According to GAM, rhombohedral BeMg₃S₃Te in R3m has a theoretical E_g (direct) of 2.275 eV.

According to r2SCAN0, Ca5Se4Te in I4/m has a theoretical E_g (direct) of 4.314 eV.

At the B3LYP+SOC level, tetragonal Ag₂CdSe₄Si in I4̄2m (uniaxially strained by +1% along [001], zero transverse strain) shows a theoretical E_g (direct) of 1.465 eV, an E(ε) − E(0) of 0.501 meV per atom and an applied uniaxial stress (σ > 0 for tension) of 0.587 GPa.

According to HSE06 hybrid DFT, Sr4SSe3 in P4/mmm has a theoretical E_g (direct) of 3.137 eV.

According to r2SCAN0, monoclinic Pb₃Se₂Sn₃Te₄ in C2/m has a theoretical E_g (direct) of 1.120 eV.

According to EV93, orthorhombic As₂Ga₃In₃P₄ in Pmm2 has a theoretical E_g (direct) of 1.092 eV.

At the HSE06 hybrid DFT level, orthorhombic GeSe (+0.5% [010] uniaxial strain) shows a theoretical E_g (direct) of 1.462 eV. As measured, unstrained GeSe (orthorhombic layered, Pnma) has a smallest direct gap of 1.21 eV (300 K, photoreflectance).

According to HSE06 hybrid DFT, trigonal Al₂GaN₃ in P3̄m1 (under 6 GPa) has a theoretical E_g (direct) of 5.782 eV. As measured, Al2GaN3 (alloy, P63mc) has a band gap of 4.87 eV (film, optical transmittance and reflectance).